DFT results

At the SevenNet-l3i5 (machine-learned potential) level, TiMo7 in Cmmm shows a volume of 16.0 Å³/atom.

At the MACE-MPA-0 (machine-learned potential) level, V2GaC in P63/mmc (-1.2% biaxial strain in the (10-10) plane) shows a volume of 11.8 Å³/atom.

At the r²SCAN level, tetragonal HfAu₂ in I4/mmm shows a volume of 18.3 Å³/atom.

According to PET-OMat-S (machine-learned potential), Ga4NP2Sb in P3m1 has a volume of 20.5 Å³/atom.

According to GGA-PBEsol, cubic Cd₆TiO₈ in Fm3̄m (at p = 2 GPa) has a volume of 13.2 Å³/atom.

According to HSEsol, rhombohedral SrCa₆ in R3̄ has a volume of 44.7 Å³/atom.

At the MACE-MPA-0+D3(BJ) (machine-learned potential) level, tetragonal Li₂MgCdBi₂ in P4̄m2 shows a volume of 25.2 Å³/atom.

When unstrained Mg3Nb6O11 (P-3m1) is measured, the volume is 11.80 Å³/atom (diffraction). At the PET-OMat-S (machine-learned potential) level, trigonal Mg₃Nb₆O₁₁ in P3̄m1 ((101̄0) biaxial strain, ε = +1.5%) shows a volume of 12.5 Å³/atom.

At the r²SCAN level, monoclinic NaLiRu₂Se₆ in C2 shows a volume of 21.3 Å³/atom.

At the rev-vdW-DF2 level, hexagonal ZrS₂ in P6̄m2 shows a volume of 22.9 Å³/atom.

At the GGA-PBEsol level, orthorhombic SrCu₂SiTe₄ in I222 shows a volume of 27.6 Å³/atom.

Experimentally, unstrained Sr3GeO (Pnma) has a volume of 25.73 Å³/atom (diffraction). At the r²SCAN level, Sr3GeO in Pnma (-2.4% uniaxial strain along [010]) shows a volume of 25.5 Å³/atom.

At the CHGNet 0.3.0 (machine-learned potential) level, Cu2GaMnSe4 in Ama2 (remark: not the ground state) shows a volume of 22.5 Å³/atom.

At the GGA-PBEsol level, hexagonal Mg₂RhAl in P6₃/mmc shows a volume of 17.3 Å³/atom.

According to r²SCAN, monoclinic HfTiCSi in Pm ((100) biaxial strain, ε = +1%) has a volume of 14.3 Å³/atom.

According to vdW-DF3-opt2, cubic Cu₄Al in P2₁3 ((001) biaxial strain, ε = +3%) has a volume of 12.5 Å³/atom.

According to r²SCAN, orthorhombic ScCoC₂ in Amm2 has a volume of 10.4 Å³/atom.

At the r²SCAN level, monoclinic ScCoTiSi₂ in C2/m ((100) biaxial strain, ε = +3%) shows a volume of 15.4 Å³/atom.

At the MACE-MPA-0 (machine-learned potential) level, Rh3Ru5 in P2/m shows a volume of 14.1 Å³/atom.

According to N12, tetragonal Ba₄Co₄SiGe₃ in I4mm ((001) biaxial strain, ε = -0.5%) has a volume of 25.5 Å³/atom.

According to r²SCAN, cubic Zr₁₂In₂SnBi in Fm3̄ has a volume of 22.7 Å³/atom.

Experimentally, unstrained NbSe2 (P-6m2) has a volume of 21.56 Å³/atom (diffraction). According to HSE06+D3(BJ), 1T-NbSe₂ (under uniaxial strain of -1.2% in the [112̄0] direction) has a volume of 19.8 Å³/atom.

At the DFT-LDA level, L12 FePd₃ in Pm3̄m (under uniaxial strain of -0.8% in the [110] direction) shows a volume of 13.5 Å³/atom.

Experiment gives ReSTe (F-43m) a volume of 21.11 Å³/atom (296 K, diffraction). According to HSE, ReSTe in F-43m has a volume of 21.3 Å³/atom.